DFT results

| Crystal | Space group | Case | observed | Functional | Remark | Result |
|---|---|---|---|---|---|---|
| CuAl2-type Ta2Ni | I4/mcm | -2% biaxial strain in the (100) plane | unstrained Ta2Ni (I4/mcm): volume = 15.55 Å³/atom (diffraction) | PBEsol | - | mean atomic volume 14.9 A^3/atom |
| trigonal ClSbSe | P3m1 | - | - | rev-vdW-DF2 | - | mean atomic volume 28.0 A^3/atom |
| RbKLiAs | P21/m | - | - | PBEsol | - | lowest zone-centre optic mode frequency (negative when imaginary) 53.34 cm^-1 |
| rhombohedral Al5As4In2Sb3 | R3m | - | - | LDA | - | mean atomic volume 26.3 A^3/atom |
| orthorhombic CdHgSTe | Pmm2 | -0.8% biaxial strain in the (001) plane | - | r²SCAN+rVV10 | - | ΔE vs. the undeformed cell 0.459 meV atom⁻¹; mean biaxial stress (tension positive) -0.312 GPa |
| tetragonal HgMgN2Sr | I4mm | - | - | MACE-MPA-0 (machine-learned potential) | - | mean atomic volume 17.7 A^3/atom |
| InAl3N4 | P3m1 | +1% uniaxial strain along [0001] | - | r²SCANh | - | theoretical minimum direct band gap 2.410 eV |
| tetragonal BaIn2Y | P4/mmm | - | - | OFR2 | - | average DOS within approximately ±0.2 eV of the Fermi level 0.694 states/eV per atom; mean Fermi velocity ⟨vF⟩ 4.468 10⁵ m/s |
| Sr2NiSi3 | Pmm2 | - | - | r2SCAN | - | lattice parameter a 3.947 Å; lattice parameter b 4.717 Å; c 7.143 Å; crystal density 3.973 g/cm^3; mean nearest-neighbour (NN) spacing 2.623 Å |
| Cd3WN4 | I-42m | - | - | PET-MAD-S 1.6 (machine-learned potential) | - | formation energy from the elements -0.12 eV atom⁻¹ |
| orthorhombic Nb11Ru | Immm | - | - | PBEsol | - | mean atomic volume 17.1 A^3/atom |
| monoclinic BrCl2NbO | C2/m | - | - | r²SCAN+D3(BJ) | - | theoretical minimum direct band gap 2.492 eV |
| α-O5V2 | Pmmn | -1.5% biaxial strain in the (100) plane | unstrained O5V2 (Pmmn): volume = 12.80 Å³/atom (292 K, diffraction) | r2SCAN | - | mean atomic volume 12.5 A^3/atom |
| Ba2GaNbO6 | Fm-3m | - | - | PET-MAD-S 1.6 (machine-learned potential) | - | mean atomic volume 13.1 A^3/atom |
| tetragonal H | I4/mmm | at 1 GPa | - | LDA | - | mean atomic volume 6.7 A^3/atom |
| tetragonal CSi5Sn2 | P-42m | - | - | PBEsol | - | lowest zone-centre optic mode frequency (negative when imaginary) 39.32 cm^-1 |
| hexagonal HfNSc | P-6m2 | - | - | PBEsol | - | lowest zone-centre optic mode frequency (negative when imaginary) 45.24 cm^-1; e-ph resistivity at 300 K (I ∥ ab) 28.34 uOhm cm; ρc (phonon-limited, 300 K) 57.15 uOhm cm; electron-phonon coupling strength λ 0.363; electron mean free path at 300 K 10.47 nm |
| ZnFe7N2 | I4/mmm | - | - | PBEsol | - | elastic constant C13 135.6 GPa; elastic constant C33 275.5 GPa; elastic constant C44 51.30 GPa; maximum local spin moment 2.838 μB; Poisson's ratio (Voigt–Reuss–Hill average) 0.338; longitudinal acoustic velocity (polycrystalline average) 6.088 km/s |
| Au2InGaTe4 | I-42m | on the lattice of Ag2InGaTe4 | - | PBEsol | without LO-TO splitting | highest Γ-point phonon frequency 197 cm^-1 |
| Cd5Sn3Se8 | R-3m | -1.5% biaxial strain in the (0001) plane | - | optPBE-vdW | - | average DOS within approximately ±0.4 eV of the Fermi level 0.158 states/eV per atom; ΔE vs. the undeformed cell 3.293 meV atom⁻¹; mean biaxial stress (tension positive) -1.290 GPa |
| orthorhombic CdPb3S3Te | Pmmm | - | - | r2SCAN | doubtful: the cell and its end members may not have kept one structure | ΔH_mix relative to Pb3CdS4 (Pmmm) and Pb3CdTe4 (Pmmm) 68.10 meV atom⁻¹ |
| tetragonal PtRh5 | P4/mmm | - | - | r2SCAN | - | average DOS within approximately ±0.2 eV of the Fermi level 1.348 states/eV per atom |
| tetragonal BaBr2Cl2Cs2 | I4/mmm | - | - | PBEsol | doubtful | lowest zone-centre optic mode frequency (negative when imaginary) -25.43 cm^-1 |
| rhombohedral ordered Sn0.25Si0.75 | R3m | +0.8% biaxial strain in the (0001) plane | - | HSE06 | - | theoretical minimum direct band gap 0.882 eV |